Pt2HfScSr, (100)-cut slab, ≈9-Å-thick layer
functional: HSE06 hybrid DFT
calculated band gap: 0.0 eV

(11-20) ZnCd4SSe4 surface [R3m], slab thickness = 8.4 Å
functional: HSE06 hybrid DFT
calculated band gap: 2.4 eV

Al2SbP [I-42d]
functional: HSE06 hybrid DFT
calculated band gap: 1.4 eV

(100) RuTi2B2 surface [P4/mbm], slab thickness = 5.8 Å
functional: HISS
calculated band gap: 0.0 eV

(001) wolframite-type WMgO4 surface [P2/c], slab thickness = 9.9 Å
functional: PBE0@PBE
calculated band gap: 5.7 eV
experimental value: bulk WMgO4 (wolframite, monoclinic, P2/c): band gap = 4.06 eV

SnSSe [P2/m]
functional: HSEsol
calculated band gap: 1.6 eV
experimental value: SnSSe (alloy, P-3m1): band gap = 1.59 eV (nanostructure, diffuse reflectance)

(11-20) Y2Cs2S3Te surface [P3m1], slab thickness = 6.2 Å
functional: HISS+SOC
calculated band gap: 2.6 eV

AlMg2NaSe4 [I-42m]
functional: DD-RSH-CAM
calculated band gap: 4.2 eV